First-principles data

r2SCAN+rVV10 gives NiCd₁₅Sn₁₆As₂₄P₈ (P1) a largest atomic moment of 1.07 μB, a magnetisation of 0.00 T and a lead of parallel spins over the best other order of -6 meV per magnetic atom.
r2SCAN meta-GGA gives Gd3Sc2Al3O12 (P1) (remark: the magnetic order is undecided) a largest atomic moment of 6.85 μB, a magnetisation of 0.38 T and a lead of parallel spins over the best other order of -2 meV per magnetic atom. When Gd3Sc2Al3O12 (Ia-3d) is measured, the ordered moment is 6.77 μB (powder, for Gd, field-saturated magnetisation per Gd at 2 K).
r2SCAN meta-GGA predicts that Co₃Pt₄ (I4/mmm) has a largest atomic moment of 2.25 μB, a magnetisation of 0.90 T, a size of the spin polarisation at Fermi level of 57 % and a lead of parallel spins over the best other order of 13 meV per magnetic atom.
r2SCAN+U gives Fe7Ti3O15 (Cc) a largest atomic moment of 3.93 μB, a magnetisation of 0.00 T and a lead of parallel spins over the best other order of -77 meV per magnetic atom.
r2SCAN+U predicts that Cu₂₃NiO₂₄ (P-1) has a largest atomic moment of 0.65 μB, a magnetisation of 0.02 T and a lead of parallel spins over the best other order of -33 meV per magnetic atom.
r2SCAN meta-GGA gives Fe₃IrSi₄ (R3) (remark: the magnetic order is undecided) a largest atomic moment of 1.62 μB, a magnetisation of 0.00 T, a size of the spin polarisation at Fermi level of 0.00 % and a lead of parallel spins over the best other order of -4 meV per magnetic atom.
r2SCAN meta-GGA predicts that Zr₃Zn₂O (P4₁32) (remark: the magnetic order is undecided) has a largest atomic moment of 0.08 μB, a magnetisation of 0.08 T, a size of the spin polarisation at Fermi level of 7 % and a lead of parallel spins over the best other order of 2 meV per magnetic atom.
r2SCAN meta-GGA gives NbMnP (Pnma) a largest atomic moment of 2.48 μB, a magnetisation of 0.00 T, a size of the spin polarisation at Fermi level of 0.00 % and a lead of parallel spins over the best other order of -95 meV per magnetic atom. Experiment gives it an ordered moment of 1.2 μB (orthorhombic Pnma, for Mn, earlier magnetic structure determination).
r2SCAN meta-GGA gives Ca16PtSi7O32 (Cm) a largest atomic moment of 0.56 μB and a magnetisation of 0.03 T.
r2SCAN meta-GGA gives Mn₅As₄ (Cmc2₁) a largest atomic moment of 3.99 μB, a magnetisation of 0.28 T, a size of the spin polarisation at Fermi level of 7 % and a lead of parallel spins over the best other order of -107 meV per magnetic atom.
r2SCAN meta-GGA predicts that KGdZnTe₃ (Cmcm) has a largest atomic moment of 7.02 μB, a magnetisation of 0.00 T and a lead of parallel spins over the best other order of -2 meV per magnetic atom.
r2SCAN+U gives Fe2(SO4)3 (P21/c) a largest atomic moment of 4.06 μB, a magnetisation of 0.00 T and a lead of parallel spins over the best other order of -16 meV per magnetic atom. Experimentally, Fe2(SO4)3 (P21/c) has an ordered moment of 4.52 μB (monoclinic, for Fe, neutron diffraction).
r2SCAN meta-GGA gives Pd3Pt2 (I4/mmm) a largest atomic moment of 0.41 μB, a magnetisation of 0.30 T, a size of the spin polarisation at Fermi level of 48 % and a lead of parallel spins over the best other order of 5 meV per magnetic atom.
r2SCAN+U gives Cr8Mo7SbF48 (R-3) a largest atomic moment of 2.38 μB, a magnetisation of 0.04 T and a lead of parallel spins over the best other order of -8 meV per magnetic atom.
r2SCAN meta-GGA predicts that Cu4Hg8PdGa3S16 (I-4) has a largest atomic moment of 0.72 μB, a magnetisation of 0.00 T and a lead of parallel spins over the best other order of -74 meV per magnetic atom.
HSE06 hybrid DFT gives delafossite AgFeO₂ (R-3m) a largest atomic moment of 4.06 μB and a magnetisation of 1.17 T.
r2SCAN meta-GGA predicts that Y₅Fe₂Te₂ (Cmcm) has a largest atomic moment of 2.37 μB, a magnetisation of 0.00 T, a size of the spin polarisation at Fermi level of 0.00 % and a lead of parallel spins over the best other order of -11 meV per magnetic atom.
r2SCAN meta-GGA predicts that GdIr₂ (Fd-3m) has a largest atomic moment of 7.11 μB, a magnetisation of 1.52 T, a size of the spin polarisation at Fermi level of 14 % and a lead of parallel spins over the best other order of 18 meV per magnetic atom. In experiments on it, the net moment is 2.33 μB/atom (roughly, by magnetic measurements).
r2SCAN+U predicts that Zn₂NiTeO₆ (C2/c) (remark: the magnetic order is undecided) has a largest atomic moment of 1.67 μB, a magnetisation of 0.21 T and a lead of parallel spins over the best other order of 0.0 meV per magnetic atom.
r2SCAN meta-GGA gives GdMnAl₄ (Cmcm) a largest atomic moment of 7.17 μB, a magnetisation of 0.00 T, a size of the spin polarisation at Fermi level of 0.00 % and a lead of parallel spins over the best other order of -53 meV per magnetic atom.
r2SCAN meta-GGA predicts that Ni₆CuZn₃ (P2₁/m) (remark: the magnetic order is undecided) has a largest atomic moment of 0.60 μB, a magnetisation of 0.00 T, a size of the spin polarisation at Fermi level of 0.00 % and a lead of parallel spins over the best other order of -1 meV per magnetic atom.
r2SCAN+U gives CsCrV₂O₇ (P2/c) (remark: the magnetic order is undecided) a largest atomic moment of 2.37 μB, a magnetisation of 0.24 T and a lead of parallel spins over the best other order of 0.0 meV per magnetic atom.
r2SCAN meta-GGA gives Hf₂Mn₃Ir (R-3m) (remark: the magnetic order is undecided) a largest atomic moment of 3.09 μB, a magnetisation of 0.00 T, a size of the spin polarisation at Fermi level of 0.00 % and a lead of parallel spins over the best other order of -54 meV per magnetic atom.
r2SCAN+U gives Sr7Ca2Mn3V2O20 (C2/m) a largest atomic moment of 2.54 μB, a magnetisation of 0.00 T and a lead of parallel spins over the best other order of -25 meV per magnetic atom.